We ran r²SCAN+rVV10 on NbIBr2Cl (Immm) and found that its average volume per atom is 30.3 Å3/atom.
When LaMnC (P4/nmm) is calculated with r²SCAN+rVV10, the average volume per atom is 17.4 Å3/atom.
We ran r2SCAN on Sn2Pd2Sr (P21/m) and found that its average volume per atom is 23.3 Å3/atom.
We ran r²SCAN+rVV10 on IrLa4Se3 (Cmmm) and found that its average volume per atom is 28.3 Å3/atom.
We ran r2SCAN on La2ZnNiO6 (R-3) and found that its average volume per atom is 11.5 Å3/atom.
When CoCs2O3 (Cmce) is calculated with r²SCAN+U, the average volume per atom is 21.7 Å3/atom.
We ran r²SCAN+U on GeV3O9 (P4212) and found that its average volume per atom is 13.1 Å3/atom.
When ScTe4 (P4/mcc) is calculated with r²SCAN+rVV10, the average volume per atom is 31.2 Å3/atom.
When LiZr2S4 (Fd-3m) is calculated with r²SCAN+rVV10, the average volume per atom is 21.0 Å3/atom.
When CrCuO4 (P-1) is calculated with r²SCAN+U, the average volume per atom is 12.5 Å3/atom.
We ran r2SCAN on Pt6FeTa (P4/mmm) and found that its average volume per atom is 15.2 Å3/atom.
When MoBi2O6 (Cmce) is calculated with r2SCAN, the average volume per atom is 13.4 Å3/atom. In experiments on MoBi2O6 (Pca21), the volume is 13.59 Å³/atom (diffraction).
When AlFeMg2PO3 (P4/nmm) is calculated with r2SCAN, the average volume per atom is 11.2 Å3/atom.
We ran r²SCAN+rVV10 on AlCdSbSe (Pmn21) and found that its average volume per atom is 28.5 Å3/atom.
When Zr3Hf4N8 (C2/m) is calculated with r2SCAN, the average volume per atom is 12.4 Å3/atom.
When PdTlF6 (C2/c) is calculated with r²SCAN+rVV10, the average volume per atom is 13.8 Å3/atom.